Computed values

| Compound | Symmetry | Case | Theory | Result | observed |
|---|---|---|---|---|---|
| body-centered cubic sodium | - | - | r2SCAN meta-GGA | mean atomic volume 38 Å3/atom | volume 37.98 Å³/atom (78 K, diffraction) |
| Mg3Te2Se | Cmc21 | - | r2SCAN+rVV10 | mean atomic volume 31 Å3/atom | - |
| (121)-oriented ZrFeIr surface | Imma, orthorhombic | - | r2SCAN meta-GGA | specific surface energy 2.4 J m-2 | - |
| CsPdTe | C2/m, monoclinic | - | r2SCAN meta-GGA | mass per unit volume 5.52 g cm⁻³; energy relative to competing phases -8 meV/atom; cohesive energy (E_coh) 3.18 eV atom⁻¹; DOS at the Fermi level 0.28 per eV per atom | - |
| Sr3Bi2O | Cmcm, orthorhombic | - | r2SCAN+rVV10, with faces that a learned potential relaxed and DFT didn't | formation energy of a 5 nm nanoparticle from MLIP-relaxed slabs (no DFT relaxation) -1.517 eV atom⁻¹ | - |
| InAsTe3 | P21/c | - | r2SCAN+rVV10 | net magnetic moment μ 0.0 μ_B/atom | - |
| K2Ti4O9 | C2/m | (001) surface | the study of adsorption in HSE06+D4 (starting from r2SCAN's structures) | OH adsorption energy (HSE06+D4) 1.91 eV | - |
| CuAuIn2Te2Se2 | C2, monoclinic | - | the study of doping limits (r2SCAN+rVV10, against HSE06's band edges) | n-type Fermi-level pinning position below the conduction band edge 0.29 eV; p-type pinning level E_pin − E_VBM 0.08 eV | - |
| MnGe2O6 | P42/mnm, tetragonal | - | r2SCAN+U | mean atomic volume 9 Å3/atom | - |
| Y2NiAl4Ge2 | I4/mmm, tetragonal | - | r2SCAN meta-GGA | heat of formation -0.7 eV atom⁻¹ | - |
| Hf4TiN4 | I4/m, tetragonal | - | r2SCAN meta-GGA | Wulff shape elongation 1; flatness of the minimum-surface-energy crystal shape 1.06; fraction of the Wulff shape covered by the predominant {hkl} family 58 %; average surface energy of the equilibrium crystal shape 1.763 J m-2; nanoparticle formation energy (size 5 nm) -1.515 eV atom⁻¹; sphericity of the Wulff shape 0.83 | - |
| NiAs-type IrSn | P63/mmc | - | r2SCAN meta-GGA | modulus of rigidity (G) 63 GPa; Young's modulus E 169 GPa | - |
| strontianite (strontium carbonate) | Pnma, orthorhombic | - | r2SCAN+rVV10 | mass per unit volume 3.87 g cm⁻³; energy relative to competing phases -464 meV/atom; cohesive energy (E_coh) 6.13 eV atom⁻¹ | density 3.8 g/cm³ (strontianite, specific gravity) |
| SrCuZn(PO4)2 | P-1, triclinic | - | HSE06 hybrid DFT | computed direct band gap 4.27 eV | - |
| In2SnTe | Cmcm, orthorhombic | neutral point defect Vac_Te, μ_Te at the Te-rich limit | r2SCAN+rVV10 | formation enthalpy 1.3 eV | - |
| RhSnS | P21/c | - | r2SCAN+rVV10 | B0 131 GPa | - |